When hexagonal TiNbAlC (space group No. 187) is calculated with PBEsol, the lattice parameter a is 3.051 Å and the c is 13.80 Å. As measured, AuIn2 (Fm-3m) has a volume of 22.91 Å³/atom (diffraction). We ran PBEsol on cubic AuIn2 (space group No. 225) and found that its average volume per atom is 23.3 Å³ per atom. When the (110) surface of CoNi4Al5 (space group P4/mmm) (8.0 Å film) is calculated with PBEsol, the electronic density of states near the Fermi level (within about 0.2 eV) is 0.546 states/eV per atom. When the (100) surface of Sr2ZrSnO6 (space group P4/mbm) (8.7 Å film) is calculated with HSE03, the calculated minimum direct band gap is 3.474 eV. When a neutral N vacancy defect (site 2 of 8) in monoclinic GeSi2N4 (space group No. 6) (28-atom cell) is calculated with PBEsol (remark: doubtful: the moment doesn't fit the electron count, so bands are partly filled on this k-mesh), the total magnetization of the cell is 0.562 μ_B and the maximum local spin moment is 0.121 μ_B. We ran MACE-MPA-0 (machine-learned potential) on tetragonal ordered Sr0.5Ca0.5TiO3 (space group No. 121) and found that its average volume per atom is 11.9 Å³ per atom. We ran PBEsol on Nb2C (space group P-3m1) and found that its electronic density of states near the Fermi level (within about 0.2 eV) is 0.458 states/eV per atom. We ran PBE on a (11-20)-cut slab of HgIn (about 7 Å thick) and found that its electronic density of states near the Fermi level (within about 0.2 eV) is 0.440 states/eV per atom. We ran PBE+U on orthorhombic TiV2NbO8 (space group No. 47) and found that its electronic density of states near the Fermi level (within about 0.4 eV) is 0.218 states/eV per atom, its near-EF spin polarization is 72.84 % and its maximum local spin moment is 1.495 μ_B. When cubic ordered Cs0.25K0.75F (space group No. 221) is calculated with PET-MAD-S 1.6 (machine-learned potential), the average volume per atom is 21.4 Å³ per atom. We ran PET-OMAD-S (machine-learned potential) on a neutral In vacancy defect in cubic ordered In0.5Ga0.5 (space group No. 221) (32-atom cell, Ga-rich) and found that its E_f is 0.48 eV. We ran PET-OMAD-S (machine-learned potential) on Na2LiGa3S3Se3 (space group P31m) and found that its formation energy from the elements is -0.80 eV per atom. We ran PBEsol on Zn4SeO3 (space group P-43m) and found that its average volume per atom is 14.0 Å³ per atom. When PtPBr (space group P3m1) is calculated with PBE+D3(BJ), the lattice parameter a is 3.509 Å, the c is 5.899 Å, the crystallographic density Dx is 8.076 g cm⁻³, the mean nearest-neighbour distance is 2.484 Å and the average spacing between adjacent layers is 5.899 Å. When hexagonal Pt6Si2Ge (space group No. 174) is calculated with PET-OMAD-S (machine-learned potential) (remark: doubtful: the cell and its end members may not have kept one structure), the mixing enthalpy with respect to P-62m Pt2Ge and P-62m Pt2Si is -6.722 meV atom⁻¹. We ran HSE06@PBE on a (110)-oriented NaCl-type MgSe surface (3.9 Å film) and found that its conduction band minimum below the vacuum level is 3.34 eV. We ran HSE06 on Mg3ZnHg2O6 (space group C2) and found that its calculated band gap is 1.76 eV. We ran PBE on a neutral Ag vacancy defect (site 2 of 3) in rhombohedral CuAg7O4 (space group No. 166) (24-atom cell) and found that its average nearest-neighbor outward relaxation at the defect site is 0.191 Å and its maximum host-atom displacement Δr_max is 0.191 Å. When a (100)-oriented tetragonal Ti2Mo2CN surface (space group No. 119) (4.2 Å film) is calculated with r2SCAN+rVV10, the electronic density of states near the Fermi level (within about 0.2 eV) is 0.657 states/eV per atom. Experiment gives SnO2 (P42/mnm) an electron affinity of 4.8 eV. When a (100)-oriented tetragonal rutile SnO2 surface (4.8 Å film) is calculated with PBE+D3(BJ), the conduction band minimum below the vacuum level is 5.97 eV. We ran r²SCAN on a (100)-cut slab of Li2VAlO4 (about 10 Å thick (on the ordered crystal's own axes), with Cr for the outermost V) and found that its electron work function is 3.58 eV. We ran PBEsol on a (110)-oriented orthorhombic GaB2As3 surface (space group No. 36) (16.1 Å film) and found that its ionization energy is 4.73 eV. When the (010) surface of ScAlN2 (space group Cm) (5.1 Å film) is calculated with r²SCAN, the mean nearest-neighbour distance is 1.884 Å, the distance between the top and bottom atomic planes of the slab is 3.538 Å and the smallest interatomic separation is 1.804 Å. When triclinic TaVTeSe7 (space group No. 1) is calculated with TPSS, the net magnetization is 0.07 μ_B/atom. When a (010)-oriented orthorhombic ordered Ge0.5Sn0.5O2 surface (space group No. 65) (10.0 Å film) is calculated with PBE, the conduction band minimum below the vacuum level is 6.33 eV. We ran PBE on a (010)-oriented monoclinic InGaS3 surface (space group No. 8) (3.8 Å film) and found that its ionization energy is 5.74 eV. When orthorhombic MgMn2O4 (space group No. 70) is calculated with PBEsol, the maximum local spin moment is 3.483 μ_B. When a (001) film of In (about 13 Å thick, with Ag for the outermost In) is calculated with PBEsol (remark: doubtful), the electron work function is 3.94 eV. We ran PBE0@PBE on a (0001)-oriented trigonal CO2 surface (space group No. 152) (4.6 Å film) and found that its calculated minimum direct band gap is 8.613 eV. We ran PBEsol on Ga4Al2P5N (space group C2) (remark: doubtful) and found that its static dielectric constant κ is 13.0. We ran LDA on trigonal HfMoCN (space group No. 156) and found that its average volume per atom is 10.7 Å³ per atom. We ran PBE on a neutral N vacancy defect (site 4 of 4) in triclinic ordered AlTa0.5Nb0.5N2O (space group No. 1) (30-atom cell) and found that its average nearest-neighbor outward relaxation at the defect site is -0.096 Å and its maximum host-atom displacement Δr_max is 0.156 Å.